Simulation summary

crystal & symmetry & case & method & remark & result & expt. \\
\hline
CaMnN2 & P63/mmc & +0.5% biaxial strain in the (11-20) plane & PET-OMat-S (machine-learned potential) & - & V/N 11.0 Å³/atom & - \\
BrISn & - & two-dimensional structure & HSE06@PBE & - & theoretical minimum direct energy gap 3.328 eV & - \\
Ge3SiO8 & C2/m & -1.6% uniaxial strain along [001] & GLLB-SC & - & CBM effective mass 0.34 m₀ & - \\
CuCo5S8 & F-43m & - & PET-OMat-S (machine-learned potential) & - & E$_f$ -0.43 eV per atom & - \\
ordered Cd$_{0.5}$Hg$_{0.5}$I$_2$ & P$\bar{4}$m2 & - & r2SCAN+rVV10 & - & theoretical band gap E$_g$ 1.86 eV & - \\
As$_2$LiO$_7$Sc & C2 & ε_[100] = -1.2%, uniaxial & PBEsol & - & maximum distance from Li to its first-shell neighbors 2.166 angstrom; average transverse strain 0.303 % & - \\
S$_2$Ti & P$\bar{3}$m1 & (0001) in-plane biaxial strain of -3% & GFN1-xTB (tight binding) & doubtful: it relaxed to a cell whose proportions differ from the given one's by over 8% & density of states N(E) averaged over approximately E$_F$ ± 0.2 eV 0.263 states/eV per atom; mean magnitude of the group velocity on the Fermi surface 1.101 10⁵ m/s; strain energy per atom 12.03 meV per atom; mean biaxial stress (tension positive) -4.202 GPa & - \\
HgSeTe$_2$Zn$_2$ & P3m1 & - & PBEsol & - & V/N 28.2 Å³/atom & - \\
NiAs-type CrSb & - & nonmagnetic calculation & PW91 & doubtful & mean magnitude of the group velocity on the Fermi surface 1.861 10⁵ m/s & - \\
AlInO$_3$ & R$\bar{3}$c & - & SevenNet-l3i5 (machine-learned potential) & - & V/N 10.3 Å³/atom & - \\
YReSi & P4/nmm & on the lattice of YMnSi & r2SCAN & - & theoretical band gap E$_g$ 0.00 eV & - \\
CuGaW2O8 & P2 & - & PBEsol & - & theoretical minimum direct energy gap 0.608 eV & - \\
wurtzite InSb & P6$_3$mc & - & PET-MAD-S 1.6 (machine-learned potential) & - & lowest zone-center optical phonon frequency (negative if imaginary) 34.63 cm-1 & - \\
ordered CdSe$_{0.5}$Te$_{0.5}$ & R3m & - & LDA (VWN) & doubtful: it includes the strain energy of another functional's geometry & structural energy difference relative to the P3m1 form -2.32 meV per atom & - \\
sinoite (N$_2$OSi$_2$) & - & ε_[001] = +2%, uniaxial & PET-OMat-S (machine-learned potential) & - & V/N 12.3 Å³/atom & unstrained N2OSi2 (Cmc21): volume = 11.82 Å³/atom (diffraction) \\
ordered K$_{0.5}$Li$_{0.5}$Se & P6$_3$/mmc & - & PBEsol & - & hole eff. mass (directional harmonic avg.) 0.809 m₀ & - \\
Cl$_3$CsCu$_2$ & Cmcm & (001) in-plane biaxial strain of +4.5% & GLLB-SC & - & CBM effective mass 0.54 m₀ & - \\
GaAlB2N4 & Cm & Cm order with 54% unlike pairs & MS2 & - & theoretical band gap E$_g$ 4.24 eV & - \\
Mn$_2$P$_2$S$_3$Se$_3$ & Cm & (001) in-plane biaxial strain of -0.5% & rev-vdW-DF2 & - & maximum distance from P to its first-shell neighbors 2.226 angstrom; strain perpendicular to the (001) plane 0.235 % & - \\
TaRuRhCo & Pmmm & - & r2SCAN+rVV10 & - & density of states N(E) averaged over approximately E$_F$ ± 0.2 eV 0.823 states/eV per atom; mean magnitude of the group velocity on the Fermi surface 4.010 10⁵ m/s & - \\
Ge$_2$N$_4$SbTl & I$\bar{4}$ & - & vdW-DF2 & - & density of states N(E) averaged over approximately E$_F$ ± 0.2 eV 0.506 states/eV per atom & - \\
Sb$_2$Te$_3$ & R$\bar{3}$m & at 4.5 gigapascals & SevenNet-0+D3(BJ) (machine-learned potential) & - & second-order elastic constant C$_{44}$ 30.77 GPa & - \\
In2GaAlO6 & P-6m2 & - & PBEsol & - & E$_f$ -2.06 eV per atom & - \\
2H-WSe2 & P63/mmc & - & GFN1-xTB (tight binding) & - & second-order elastic constant C$_{33}$ 77.24 GPa; second-order elastic constant C$_{44}$ 17.52 GPa; ν$_{VRH}$ 0.207 & WSe2 (2H, P63/mmc): C33 = 52.1 GPa (few layers, 300 K, Raman spectroscopy with linear chain analysis), C44 = 18.6 GPa (few layers, 300 K, Raman spectroscopy with linear chain analysis) \\